[DFT-PBE] Zr₂Co₂Sn (P4/mbm): net moment = 0.00 μB per atom
[HSE06+D3] BiBO3 (P6322): volume = 12.9 Å³ per atom [expt.: BiBO3 (P21/c): volume 13.07 Å³/atom (diffraction)]
[isotropic Eliashberg theory in PBEsol] SrRh3Ga2 (P6/mmm): superconducting temperature by isotropic Eliashberg theory = 2.6 K
[r2SCAN+U] nickel(II) chloride (Fd3̄m): energy of formation = -1.04 eV per atom [expt.: NiCl2 (CdCl2 type, R-3m): formation enthalpy -305.5 kJ/mol, or -1.055 eV/atom]
[r2SCAN+rVV10] CsFeO₂ (I4̄2d): volume = 18.0 Å³ per atom
[DFT-HSE06] RbLiSb₂O₆ (P3̄1m): net moment = 0.00 μB per atom
[PBEsol+DMFT at 600 K with a fixed double counting, paramagnetic] NiTiS₂ (P3̄m1), double counting: fixed, kelvin: 600: paramagnet's gap by DMFT = 0.0 eV, mass enhancement by DMFT = 1.6, electronic heat capacity coefficient γ by DMFT, per formula unit = 3.1 mJ/(mol K²), paramagnet's largest lasting local moment along one axis by DMFT = 0.2 μB, largest instantaneous local moment along one axis by DMFT = 1.57 μB
[DFT-PBE] Cs₃FeBr₅ (I4/mcm): calculated band gap = 0.17 eV
[r2SCAN+U] Rh2O3(II)-type Fe2O3 (Pbcn): calculated least direct gap = 2.20 eV [expt.: Fe2O3 (corundum, R-3c): smallest direct gap 2.58 eV (photoelectrochemical spectral response)]
[DFT-HSE06] lithium aluminum sulfate (C2/m): net moment = 0.00 μB per atom
[DFT-r2SCAN] uranium borocarbide (Cmcm), no spin: density = 12.21 g/cm³, cohesive energy = 6.92 eV/atom, states at Fermi level = 1.096 per eV per atom
[r2SCANh] CaTa2O6 (R3): calculated band gap = 4.31 eV [expt.: CaTa2O6 (phase not stated): band gap 4.0 eV]
[r2SCAN+U] Cs₂CoO₃ (C2/m): energy of formation = -1.33 eV per atom
[DFT-r2SCAN] AlTiSe3 (Pnma): density = 4.18 g/cm³, energy above competing phases = 20 meV/atom, cohesive energy = 4.33 eV/atom, states at Fermi level = 0.12 per eV per atom
[DFT-HSE06] PbLuAuSe3 (Cmc21): calculated least direct gap = 2.06 eV
[r2SCAN+U] La₂CoTcO₆ (P2₁/c): density = 6.97 g/cm³, energy above competing phases = 23 meV/atom
[a study of an altermagnet's splitting in HSE06 (with r2SCAN+rVV10's k-mesh correction)] AgVCl₄ (Imma) (remark: from a coarse k-mesh): mean altermagnetic splitting in HSE06 = 0.032 eV
[r2SCAN+rVV10] K2CuPdCl6 (P21/m): volume = 29.7 Å³ per atom
[DFT-r2SCAN] Rh₆Ge₂B (P6̄2m): density = 10.97 g/cm³, energy above competing phases = 91 meV/atom, cohesive energy = 5.48 eV/atom, states at Fermi level = 0.86 per eV per atom
[DFT-PBE] RbCuS (P6₃/mmc): density = 4.17 g/cm³, cohesive energy = 3.12 eV/atom
[DFT-r2SCAN] RbPbVO₄ (P6₃): bulk modulus = 29 GPa
[DFT-HSE06] MgS2O7 (Cm): volume = 16.6 Å³ per atom
[r2SCAN+rVV10] Rb₃Cr₂H₉ (R3m): net moment = 0.00 μB per atom
[DFT-PBE] V3Cr13 (Pm-3m): volume = 11.8 Å³ per atom